When SnWO5 (Pmn21) is calculated with WC (remark: doubtful), the hole conductivity effective mass (directional harmonic mean) is 2.134 mₑ.
We ran DFT (PBE) on CCrTi (P3m1) and found that its magnetization M is 0.15 μB per atom.
When Co9Ta2Ti (P4/mmm) is calculated with LAK, the volume per atom is 12.0 Å³/atom.
We ran HSE06@PBE on BN (P-6m2) (at 1 GPa) and found that its calculated band gap is 5.61 eV. Measurements on BN (P-6m2) at ambient pressure find an optical gap of 6.04 eV (deep-UV cryogenic micro-photoluminescence of the exciton).
When CdMnTe2 (R3m) is calculated with DFT-LDA (remark: not the ground state), the Voigt–Reuss–Hill shear modulus is 12.00 GPa, the aggregate Young's modulus Y (VRH) is 33.11 GPa, the elastic stiffness coefficient c11 is 64.95 GPa, the elastic stiffness coefficient c12 is 38.87 GPa, the elastic stiffness coefficient c13 is 34.53 GPa and the elastic stiffness coefficient c33 is 67.29 GPa.
We ran LDA+SOC on rock-salt VN (Fm-3m) and found that its calculated band gap is 0.00 eV. When it is measured, the band gap is 0 eV (NaCl type, a metal, no gap).
When Te2Zr (Pa-3) is calculated with DFT-LDA, the total energy with respect to the Cmce structure is 292.8 meV/atom.
We ran SevenNet-l3i5 (machine-learned potential) on CaBaZr2O6 (P4mm) and found that its total energy with respect to the P4/mmm structure is -11.26 meV/atom.
When AsK4PZn (R3m) is calculated with DFT (PBEsol) (remark: doubtful), the hole conductivity effective mass (directional harmonic mean) is 2.253 mₑ.
When Si2Sr (P4_132) (+2.25% (001) biaxial strain, out-of-plane dimension fixed) is calculated with DFT (PBEsol), the average nearest-neighbor distance is 2.694 Å, the min. Si–1NN distance is 2.412 Å and the maximum first-shell bond length around silicon is 2.415 Å.
When P2S3Ti3 (P-62m) (-1.5% (0001) biaxial strain, out-of-plane dimension fixed) is calculated with DFT (PBE), the calculated band gap is 0.00 eV.
When MnFe2Si (Fm-3m) (-1% uniaxial strain along [111]) is calculated with DFT (PBEsol), the magnetization M is 0.75 μB per atom. As measured, unstrained MnFe2Si (Fm-3m) has a saturation moment per atom of 0.4625 μB (2 K, spontaneous magnetization).
We ran DFT (PBEsol) on AlN6Sc2Y3 (Cm) and found that its ρ is 5.250 g/cm^3, its average nearest-neighbor distance is 2.228 Å, its a-axis lattice constant is 16.83 Å, its b-axis lattice constant is 3.248 Å, its cell parameter along the c axis is 5.719 Å and its cell angle beta (conventional cell) is 108.8 °.
When Co3FeMnPt3 (R-3m) (constrained to the MnFeCo3Ni3 lattice) is calculated with DFT (PBE), the magnetization M is 1.09 μB per atom.
We ran GFN1-xTB (tight binding) on NbSSe3W (P3m1) (biaxial ε_∥ = +1%, (0001) plane) (remark: doubtful: it relaxed to a cell whose proportions differ from the given one's by over 8%) and found that its volume per atom is 18.1 Å³/atom.
When ZrSnS4 (P3m1) is calculated with HSE06 hybrid DFT, the calculated band gap is 1.80 eV.
We ran r2SCAN meta-GGA on PtHg (P4/mmm) and found that its N(E) within ~0.2 eV of E_F is 0.259 states/eV per atom and its average Fermi velocity is 10.70 10⁵ m/s.
When AgAlO2 (R3m) (at 1.5 GPa) is calculated with DFT-LDA, the volume per atom is 10.3 Å³/atom. In the lab, AgAlO2 (P63/mmc) at ambient pressure shows a volume of 11.09 Å³/atom (diffraction).
When ordered Ge0.75Sn0.25 (P-4m2) (biaxial ε_∥ = -2%, (100) plane) is calculated with rSCAN, the volume per atom is 25.2 Å³/atom.
When BaO2SSn (P4/mmm) is calculated with MACE-MPA-0 (machine-learned potential), the incompressibility is 72 GPa.
We ran SevenNet-l3i5 (machine-learned potential) on NbO4Ru (Cmmm) and found that its Voigt–Reuss–Hill shear modulus is 71.15 GPa and its aggregate Young's modulus Y (VRH) is 194.2 GPa.
We ran PET-OMAD-S (machine-learned potential) on Si11Sn (Pmm2) and found that its volume per atom is 21.0 Å³/atom.
When Br2Mg (P6_3/mmc) is calculated with HSE06@PBE, the calculated band gap is 3.47 eV. When Br2Mg (P-3m1) is measured, the band gap is 8.2 eV.
We ran HSE06@PBE on GeHfN8Si4 (Pm) (ε_[010] = +1.5%, uniaxial) and found that its calculated minimum direct band gap is 4.319 eV.